[PET-OMat-S+D3(BJ) (machine-learned potential)] monoclinic InGa₅P₆ (indium gallium phosphide) (space group Cm): Debye temperature derived from elastic moduli = 387.2 K
[rigid-ion Morse (force field)] A-gadolinium oxide: volume = 14.9 Å3/atom [measured: Gd2O3 (Ia-3): volume = 15.80 Å³/atom (293 K, diffraction)]
[PET-OMAD-S (machine-learned potential)] tetragonal ordered Sc₀.₂₅Ga₀.₅Al₀.₂₅N (space group P4̄2m), -0.5% (001) biaxial strain: energy difference ΔE with respect to the unstrained lattice = 0.382 meV/atom, average in-plane normal stress (+ tensile, − compressive) = -1.072 GPa
[DFT (PBEsol)] orthorhombic FeMn₂Pt intermetallic (space group Pmmm) (remark: not the ground state; doubtful): density of states within about 0.2 eV of the Fermi energy = 1.041 states/eV per atom, Fermi velocity averaged over the Fermi surface = 2.976 10⁵ m/s, spin polarization near the Fermi level = 39.37 %, largest local magnetic moment (spin contribution) = 1.385 μ_B
[MACE-MPA-0 (machine-learned potential)] tetragonal HfO₈Si₂Sn (space group I4̄m2): bulk modulus B = 205 GPa
[GFN1-xTB (tight binding)] tetragonal ordered Sn₀.₂Si₀.₈C (space group I4̄): volume = 11.6 Å3/atom
[DFT (PBEsol)] Ta5NbN6 (space group R3), at 12 GPa: volume = 12.3 Å3/atom
[DFT (PBEsol)] cubic ordered K₁.₅Li₀.₅O (space group Pn3̄m): formation enthalpy = -1.05 eV/atom
[DFT-LDA] rock-salt TaC (space group Fm-3m) (remark: without LO-TO splitting): ω_max(Γ) = 572 cm-1
[WC] trigonal ordered Mo₀.₅W₀.₅N (space group P3m1) (remark: doubtful: it includes the strain energy of another functional's geometry): relative energy taking the P6̄m2 atomic ordering with 8% unlike-species pairs as zero = -7.418 meV/atom
[DFT (PBE)] cubic magnesium oxide (space group F4̄3m): total energy per atom referenced to the wurtzite (B4) structure = 33.22 meV/atom
[DFT (PBE)] PdIr (space group R-3m), -1.2% biaxial strain in the (0001) plane: density of states within about 0.2 eV of the Fermi energy = 1.314 states/eV per atom, Fermi velocity averaged over the Fermi surface = 3.847 10⁵ m/s, energy difference ΔE with respect to the unstrained lattice = 7.431 meV/atom, average in-plane normal stress (+ tensile, − compressive) = -6.846 GPa
[PET-OMat-S (machine-learned potential)] trigonal BaMg₂Bi₂ intermetallic (space group P3̄m1), uniaxial strain ∥ [0001]: -1.2%: volume = 34.9 Å3/atom [measured: unstrained BaMg2Bi2 (P-3m1): volume = 33.63 Å³/atom (diffraction)]
[DFT (PBEsol)] Y2ScBN4 (space group P2/m): theoretical density = 5.044 g/cm3, mean NN distance = 2.089 Å, unit-cell parameter a = 5.845 Å, b lattice parameter = 3.032 Å, c = 6.017 Å, cell angle beta (conventional cell) = 116.6 °
[DFT (PBEsol)] Sc3In2N5 (space group R-3m): directional harmonic mean hole mass ⟨1/mh*⟩⁻¹ = 0.400 mₑ
[PBE+SOC] hexagonal LiY₆Ag intermetallic (space group P6̄m2): density of states within about 0.2 eV of the Fermi energy = 1.578 states/eV per atom
[SevenNet-l3i5 (machine-learned potential)] MgGeAs2 (space group Pna21) (remark: without LO-TO splitting): ω_max(Γ) = 270 cm-1
[HSEsol] trigonal CaZn₅O₆ (calcium zinc oxide) (space group P3m1): calculated direct band gap = 2.406 eV
[PBE0] ZnFeC2O6 (space group R-3): total magnetic moment per atom = 0.40 μB per atom
[DFT (PBE)] trigonal TiMoN₂ (titanium molybdenum nitride) (space group P3̄m1), uniaxial strain ∥ [11̄00]: +3%: strain averaged over the two transverse directions = -0.652 %
[DFT-LDA] SnReS4 (space group P2/m), at 2 GPa (remark: doubtful: the average over energy may be far from the value at the Fermi level itself, and can even change the other way): density of states within about 0.2 eV of the Fermi energy = 0.617 states/eV per atom
[DFT (PBEsol)] tetragonal ordered Hf₀.₇₅Ti₀.₂₅S₂ (space group I4̄2m), 9 GPa: volume = 18.1 Å3/atom
[r2SCAN meta-GGA] cubic Pt₃Au intermetallic (space group Pm3̄m): formation enthalpy = 0.05 eV/atom
[MACE-MPA-0 (machine-learned potential)] CuScO2 (space group P3m1), at 4 GPa: volume = 12.1 Å3/atom [measured: CuScO2 (P63/mmc) at ambient pressure: volume = 12.74 Å³/atom (290 K, diffraction)]
[PBE+D3(BJ)] orthorhombic ordered W₀.₅Mo₀.₅Te₂ (space group Pmn2₁), +1% (001) biaxial strain (remark: doubtful: the cells may differ in a second way, such as a distortion that only some of them made, so their differences needn't come from the stated change): volume = 24.7 Å3/atom
[PET-OMat-S (machine-learned potential)] tetragonal ordered InP₀.₅As₀.₅ (space group P4̄m2): frequency of the lowest Γ-point optical mode (negative values denote imaginary frequencies) = 59.30 cm-1
[r2SCAN meta-GGA] cubic platinum monogermanide (space group F4̄3m) (remark: doubtful: it includes the strain energy of another functional's geometry): formation enthalpy = -0.21 eV/atom [measured: PtGe (Pnma): formation enthalpy = -91 kJ/mol (by direct synthesis calorimetry)]
[DFT-LDA] In2SeS, sheet, -1.2% biaxial strain in its plane (remark: doubtful): E_vac − E_VBM = 6.42 eV
[DFT (PBEsol)] monoclinic Sc₃InGa₂N₆ (scandium indium gallium nitride) (space group Cm): volume = 10.8 Å3/atom
[revPBE] monoclinic ordered Sn₀.₅Ge₀.₅Sb₂Se₄ (space group P2/m): density of states within about 0.4 eV of the Fermi energy = 0.464 states/eV per atom
[r2SCAN meta-GGA] cubic Sr₂MgReS₆ (strontium magnesium rhenium sulfide) (space group Fm3̄m), input structure in space group I4/mmm: formation enthalpy = -1.19 eV/atom
[DFT (PBEsol)] monoclinic ordered PbS₀.₃₇₅Se₀.₆₂₅ (space group Pm): calculated direct band gap = 0.241 eV